## Au5Zn4Al [No. 123]
PET-OMAD-S (machine-learned potential) results
remark: without LO-TO splitting
highest zone-center phonon frequency: 242 cm-1

## RbGeBi [No. 186]
SevenNet-0 (machine-learned potential) results
remark: without LO-TO splitting
highest zone-center phonon frequency: 136 cm-1

## Sc2CuGe3 [No. 187]
PET-OMAD-S (machine-learned potential) results
remark: without LO-TO splitting
highest zone-center phonon frequency: 258 cm-1

## PtCu3Al6 [No. 156]
SevenNet-0 (machine-learned potential) results
remark: without LO-TO splitting
highest zone-center phonon frequency: 341 cm-1

## C32H34N2O2S2 [No. 2], at 3 GPa
r²SCAN+D3(BJ) results
remark: without LO-TO splitting
highest zone-center phonon frequency: 3261 cm-1

## Sn2Mg2SeTe3 [No. 166]
PET-OMAD-S (machine-learned potential) results
remark: without LO-TO splitting
highest zone-center phonon frequency: 254 cm-1

## Hg5ZnS2Te4 [No. 156]
DFT (PBEsol) results
remark: without LO-TO splitting
highest zone-center phonon frequency: 293 cm-1

## MgTaPt2 [No. 225]
DFT (r2SCAN) results
remark: without LO-TO splitting
highest zone-center phonon frequency: 281 cm-1

## V2RhPt [No. 123]
PET-OMat-S (machine-learned potential) results
remark: without LO-TO splitting
highest zone-center phonon frequency: 292 cm-1

## MgSiO3 [No. 14], (100) biaxial strain, ε∥ = +3%, ε⊥ = 0
DFT (PBEsol) results
remark: without LO-TO splitting
highest zone-center phonon frequency: 1087 cm-1
experiment: unstrained MgSiO3 (R-3): highest zone-centre phonon = 802 cm⁻¹ (powder, 293 K, Raman spectroscopy)

## HfGa2F8 [No. 12]
PET-MAD-S 1.6 (machine-learned potential) results
remark: without LO-TO splitting
highest zone-center phonon frequency: 645 cm-1

## Pd10AlGaAs2 [No. 139]
SevenNet-l3i5 (machine-learned potential) results
remark: without LO-TO splitting
highest zone-center phonon frequency: 271 cm-1